Calculated properties

Within PET-MAD-S 1.6 (machine-learned potential), GaBNSb (P3m1) is found to have a cell volume per atom of 15.2 Å³/atom.

Within SevenNet-0 (machine-learned potential), HfZrMoW3 (No. 160) is found to have a cell volume per atom of 18.6 Å³/atom.

SnGe (No. 187) was studied in PET-OMAD-S (machine-learned potential), where its cell volume per atom equals 28.5 Å³/atom.

HfZrNi2Sn2 (No. 160) was studied in GGA-PBE, where its cell volume per atom equals 19.2 Å³/atom.

Within TPSS, InAl2Ga3N6 (Pm) is found to have a cell volume per atom of 11.9 Å³/atom.

SnSiO4 (No. 65) was studied in rigid-ion Morse (force field), where its cell volume per atom equals 10.1 Å³/atom.

HfZrNbN3 (Imm2) was studied in PET-OMat-S (machine-learned potential), where its cell volume per atom equals 11.6 Å³/atom.

When C (Fd-3m) is measured, the volume is 5.67 Å³/atom (283 K, diffraction). C (P43212) was studied in GGA-PBE, where its cell volume per atom equals 5.6 Å³/atom.

Experimentally, TaC (Fm-3m) has a volume of 11.04 Å³/atom (diffraction). tantalum carbide (TaC) (No. 216) was studied in MACE-MPA-0 (machine-learned potential), where its cell volume per atom equals 13.8 Å³/atom.

In experiments on MgGeO3 (R-3), the volume is 9.67 Å³/atom (diffraction). Within rigid-ion Morse (force field), magnesium metagermanate ilmenite is found to have a cell volume per atom of 9.9 Å³/atom.

Within SevenNet-0+D3(BJ) (machine-learned potential), wolframite-type scandium niobate (No. 13) is found to have a cell volume per atom of 11.8 Å³/atom.

Measurements on TiOBr (Pmmn) find a volume of 18.77 Å³/atom (diffraction). titanium oxybromide (TiOBr) (No. 59) was studied in PBE+D3(BJ), where its cell volume per atom equals 17.7 Å³/atom.

As measured, Bi2Se3 (R-3m) has a volume of 28.38 Å³/atom (diffraction). rhombohedral bismuth selenide (No. 166) was studied in PBE+D3(BJ), where its cell volume per atom equals 28.1 Å³/atom.

Within PET-OMat-S+D3(BJ) (machine-learned potential), HfTi3O8 (No. 121) is found to have a cell volume per atom of 10.2 Å³/atom.

Measurements on Ag2CO3 (P21/m) find a volume of 12.57 Å³/atom (diffraction). Ag2CO3 (P63/mmc) was studied in GGA-PBE, where its cell volume per atom equals 14.3 Å³/atom.

Experimentally, AlSb (F-43m) has a volume of 28.86 Å³/atom (diffraction). Within LAK, zinc blende aluminum antimonide is found to have a cell volume per atom of 30.8 Å³/atom.